Computed values

Ga3Al2P3Sb2 (Imm2), (100) surface, 8.1 Å film by HISS → calculated band gap 1.9 eV
Au2 Ca5 (C2/c, #15) by r2SCAN → formation energy -0.6 eV per atom
Ni3 Sc2 Zn1 (P6_3/mmc, #194) by PET-OMat-S (machine-learned potential) → bulk modulus 125 GPa
Ga3 Ge2 Mg3 Pt1 (P-62m, #189) by r2SCAN → volume 18 Å³ per atom
L12 TiRh3, substitutional Sb impurity at the Rh site, 1 of 24 replaced by HSE06 → substitution energy -1.2 eV
N3 Zr4 (P-1, #2), substitutional P impurity at the N site (site 1 of 2), 1 of 12 replaced by HSEsol → density of states within about 0.4 eV of the Fermi level 0.306 states/eV per atom
Sb3Se2 (R-3m), neutral Sb interstitial, 35-atom cell by r2SCAN+D3(BJ)+SOC → density of states within about 0.4 eV of the Fermi level 0.348 states/eV per atom
Ag5Sn2 (P-1), Zn substituting for Ag (next to 8 Ag and 4 Sn), 1 in 20 by r2SCAN → lattice constant a 5.220 Å, lattice constant b 7.237 Å, lattice constant c 7.691 Å, mean distance from the doped site to its 12 nearest neighbours 2.997 Å, change in volume per atom -0.185 %
Pd1 Pt3 S8 (C2/m, #12) by PET-OMat-S (machine-learned potential) → formation energy -0.1 eV per atom
Ca2 Ir3 V1 (P6_3/mmc, #194), (10-10) surface plane, 9.5 Å thick by r2SCAN+SOC → work function 3.1 eV
lanthanum copper oxide (La2CuO4) (Cmce, #64) by PET-OMat-S (machine-learned potential) → volume 14 Å³ per atom [experiment: volume = 13.58 Å³/atom (diffraction)]
Bi2 In1 Ti5 (I4/mcm, #140) by SevenNet-0 (machine-learned potential) → volume 20 Å³ per atom